Computed values

* MoF₃ (R3̄c): r²SCAN+U average volume per atom 14.2 Å³/atom; vs observed: volume = 14.10 Å³/atom (diffraction)
* Bi₈S₃ (R3̄m): r²SCAN+rVV10 average volume per atom 30.9 Å³/atom
* stibnite Sb₂S₃: rev-vdW-DF2 average volume per atom 24.5 Å³/atom; vs observed: volume = 24.25 Å³/atom (diffraction)
* Mn₆SbO₁₂ (P1̄): hybrid DFT (HSE06) average volume per atom 10.3 Å³/atom